DFT results

crystal	space group	system	method	result	lab value
B2 RuSi	-	-	PBEsol	highest zone-centre vibration of the computed cell 326.0 cm⁻¹; Poisson's ratio (Hill average) 0.313; longitudinal speed of sound in a polycrystal 7.062 km/s; transverse speed of sound in a polycrystal 3.686 km/s; elastic Debye temperature 531.4 K	-
PtSrO3	Cmcm	-	PET-OMat-S+D3(BJ) (machine-learned potential)	volume 12.6 Å³ per atom	-
CrPb2SbO6	C2/m	-	PBEsol	elastic Debye temperature 390.6 K	-
TiLi2K2Se4	C2/m	-	r2SCAN+D3(BJ)-ATM	formation energy -1.40 eV per atom	-
NiCo4	Immm	-	r2SCAN	density of states within about 0.2 eV of the Fermi level 0.864 states/eV per atom; spin polarisation near the Fermi level -68.11 %; largest spin moment on one atom 1.966 μB	-
Sc2SeS2	Pm	-	vdW-DF2	volume 24.3 Å³ per atom	-
Co6In2CN	Fm-3m	-	WC	theoretical band gap 0.00 eV	-
CaMnSi2O6	R-3	-2% uniaxial strain along [11-20]	SevenNet-l3i5 (machine-learned potential)	volume 13.1 Å³ per atom	unstrained CaMnSi2O6 (C2/c): volume = 11.65 Å³/atom (diffraction)
La2CN2O2	P-3m1	-	PBEsol	lowest optical phonon at the zone centre (negative if imaginary) 90.53 cm⁻¹; mean electronic relative permittivity 4.302; long-wavelength refractive index (mean over directions) 2.074; birefringence (extraordinary less ordinary index) 0.315	-
TiNbZn2	P4/mmm	-	AM05	volume 15.2 Å³ per atom	-
NbRuIrCo	Pmmm	+1.6% biaxial strain in the (001) plane	HSE06	volume 13.8 Å³ per atom	-
Ir3Ru	Pmmm	-	BEEF-vdW	density of states within about 0.2 eV of the Fermi level 1.021 states/eV per atom	-